Crystal & Symmetry & Case & Functional & Computed VBM–CBM gap [eV] & observed \\
\hline
monoclinic CsCl2 & C2/m, #12 & - & PBE0 & 4.9 & - \\
monoclinic ordered MgSe0.125S0.125Te0.75 & Pm, #6 & +1% [010] uniaxial strain & PBEsol+D3 & 2.4 & - \\
RuRh & I41/amd & - & MGGAC & 0.0 & - \\
ScTiMo4 & F-43m & - & DFT-r2SCAN & 0.0 & - \\
tetragonal SrCu2SiS4 & I-42m, #121 & ε_biax = +3.6% in the (001) plane, all other strains zero & HISS & 2.9 & unstrained SrCu2SiS4 (trigonal): band gap = 3.04 eV \\
rhombohedral Be2Zn3Se4Te & R3m, #160 & - & r2SCANh & 2.6 & - \\
Al2Pd3Zn & P4/mmm & - & DFT-HSE06 & 0.0 & - \\
rhombohedral Mg2Hg5S7 & R3m, #160 & - & DFT-HSE06 & 1.0 & - \\
orthorhombic zinc zirconate (ZnZrO3) & Pnma, #62 & - & DFT (LDA) & 3.1 & - \\
rhombohedral ordered In0.5Ga0.5P0.5As0.5 & R3m, #160 & (0001)-plane biaxial strain: -3% & TPSS & 0.2 & - \\
cubic Ag3Cd & Pm-3m, #221 & constrained to the Ag3In lattice & HSE12 & 0.0 & - \\
orthorhombic barium molybdate(VI) (BaMoO4) & Cmcm, #63 & - & evGW@r2SCAN & 7.4 & BaMoO4 (I41/a): band gap = 4.43 eV (Urbach fit of absorption edge) \\
tetragonal ordered Mg0.5Zn0.5O & P4/mmm, #123 & - & DFT-HSE06 & 3.3 & Mg0.5Zn0.5O (alloy): band gap = 4.5 eV (film) \\
monoclinic Cu2ZnGeTeS3 & Cm, #8 & - & DFT-HSE06 & 1.2 & - \\
CaNi4O8 & R-3m & -1% uniaxial strain along [0001] & DFT-HSE06 & 1.6 & - \\
Sr4SSe3 & Pmmm & - & DFT-HSE06 & 3.1 & - \\
tetragonal silver lanthanum double molybdate (LaAgMo2O8) & I-4, #82 & external pressure of 20 GPa & DFT-PBEsol & 1.7 & - \\
hexagonal RbSrCO3F & P-6m2, #187 & - & DFT-r2SCAN & 4.8 & - \\
monoclinic YNbS4 & P2/c, #13 & constrained to the LaNbS4 lattice & DFT-HSE06 & 1.6 & - \\
SnPb4S2Se3 & Imm2 & - & DFT-r2SCAN & 0.4 & - \\
AlBN2 & P-4m2 & - & DFT-HSE06 & 4.0 & - \\
Zr2TaNb5O12 & P1 & - & AM05 & 0.9 & - \\
rhombohedral ordered Mg0.2Zn0.8Se0.6Te0.4 & R3m, #160 & (0001)-plane biaxial strain: +1% & RS-DDH+SOC & 1.3 & - \\
rhombohedral Pb3CdSnTe5 & R3m, #160 & - & DFT-r2SCAN & 0.5 & - \\